## alpha-As2Te3, -1.6% biaxial strain in the (100) plane
r2SCAN-L results
calculated direct band gap: 0.638 eV
lab value: unstrained As2Te3 (monoclinic, C2/m): band gap 1.0 eV (0 K)

## ordered Ga0.5Al0.5P0.5Sb0.5 (Pmc21), on the lattice of GaAlAsSb
r2SCAN meta-GGA results
calculated Eg: 0.46 eV

## Cd3Au4Zr2 (P-3m1)
r2SCAN meta-GGA results
compression modulus: 120 GPa

## Pb7Se3Te4 (R-3m), -1.6% uniaxial strain along [0001]
HSE06 hybrid DFT results
calculated Eg: 0.93 eV

## W2SSe3 (Cm)
r2SCAN-L results
remark: doubtful: it includes the strain energy of another functional's geometry
total-energy difference E − E(ordered Imm2): -1.016 meV atom⁻¹

## HfS3 (P21/m), -0.5% uniaxial strain along [010]
rev-vdW-DF2 results
energy relative to the unstrained structure: 0.261 meV atom⁻¹
uniaxial normal stress (compression negative): -0.754 GPa

## γ-Y2Si2O7 (P21/c)
MACE-MPA-0 (machine-learned potential) results
heat of formation: -3.39 eV/atom

## A15 NiV3
DFT (PBEsol) results
volume per atom: 12.2 Å^3/atom

## Ta2SiGe (Pmc21)
PET-OMat-S (machine-learned potential) results
heat of formation: -0.22 eV/atom

## RbInMo2O8 (P-3m1)
RS-DDH results
calculated direct band gap: 7.357 eV

## C17H13F3O5S (P-1), at 1 GPa
HSE06+D3(BJ) results
volume per atom: 9.5 Å^3/atom
lab value: C17H13F3O5S (P-1) at ambient pressure: volume 10.85 Å³/atom (273 K, diffraction)

## Ni5Sn (C2/m), no spin
r2SCAN meta-GGA results
electronic density of states near the Fermi level (within about 0.4 eV): 1.416 states/eV per atom
energy with respect to the ferromagnetically initialized state: 10.90 meV per Ni atom

## Sc2Si4O11 (P-1), at 6 GPa
DD-RSH-CAM results
calculated direct band gap: 8.350 eV

## Ti3Sr2BaO9 (P-3m1), +0.8% biaxial strain in the (0001) plane
DFT (PBEsol) results
hole effective mass (harmonic mean over directions): 1.205 m₀
energy relative to the unstrained structure: 1.624 meV atom⁻¹
⟨σ∥⟩ (tension positive): 2.966 GPa

## lacunar spinel GaV4S8 (F-43m), -1.5% biaxial strain in the (001) plane
LAK results
electronic density of states near the Fermi level (within about 0.4 eV): 0.643 states/eV per atom

## NiAgIr6 (P4/mmm)
HSE06 hybrid DFT results
magnetic moment per atom: 0.66 Bohr magnetons per atom